## PdPb2 (I4/mcm)
r2SCAN+rVV10 results
mean atomic volume: 23.1 Å^3/atom
measured: volume = 22.95 Å³/atom (diffraction)

## LiSn2As2 (R-3m)
r2SCAN results
mean atomic volume: 23.8 Å^3/atom

## Li2BeF4 (R-3)
PET-OMat (a learned potential that was trained on PBE), at its own relaxed structure and not DFT's results
mean atomic volume: 11.2 Å^3/atom
measured: volume = 10.82 Å³/atom (diffraction)

## TaNi3 (P21/m)
PBE results
mean atomic volume: 12.4 Å^3/atom
measured: TaNi3 (Pmmn): volume = 12.34 Å³/atom (diffraction)

## Fe2P-type Pt2Ge (P-62m)
LAK results
mean atomic volume: 16.1 Å^3/atom

## B1 Ni3 (#62)
vdW-DF2 results
mean atomic volume: 10.2 Å^3/atom
measured: volume = 9.48 Å³/atom (293 K, diffraction)

## TiRh (P4/mmm)
OFR2 results
mean atomic volume: 14.5 Å^3/atom
measured: volume = 14.95 Å³/atom (diffraction)

## Cl5 Ta1 (#12)
RPBE results
remark: it relaxed far from the starting structure
mean atomic volume: 42.4 Å^3/atom
measured: volume = 26.38 Å³/atom (193 K, diffraction)

## tetragonal KN3 (#140)
PBEsol results
mean atomic volume: 16.2 Å^3/atom
measured: volume = 16.62 Å³/atom (diffraction)

## half-Heusler ZrCoSb
PBE+D3 results
mean atomic volume: 18.3 Å^3/atom

## Ba2 In1 Te5 Y1 (#36)
r2SCAN results
mean atomic volume: 37.2 Å^3/atom
measured: volume = 35.49 Å³/atom (153 K, diffraction)

## α-MnMoO4
r2SCAN results
mean atomic volume: 14.2 Å^3/atom
measured: volume = 14.23 Å³/atom (diffraction)

## rock-salt RbI
r2SCAN results
mean atomic volume: 51.0 Å^3/atom
measured: volume = 49.21 Å³/atom (diffraction)

## CsGeB3O7 (Pna21)
RPBE results
mean atomic volume: 15.8 Å^3/atom
measured: volume = 13.69 Å³/atom (293 K, diffraction)

## Na2WO4 (Fd-3m)
BLYP results
mean atomic volume: 14.4 Å^3/atom
measured: volume = 13.59 Å³/atom (298 K, diffraction)

## c-Si
PBE results
mean atomic volume: 20.5 Å^3/atom
measured: volume = 20.02 Å³/atom (298 K, diffraction)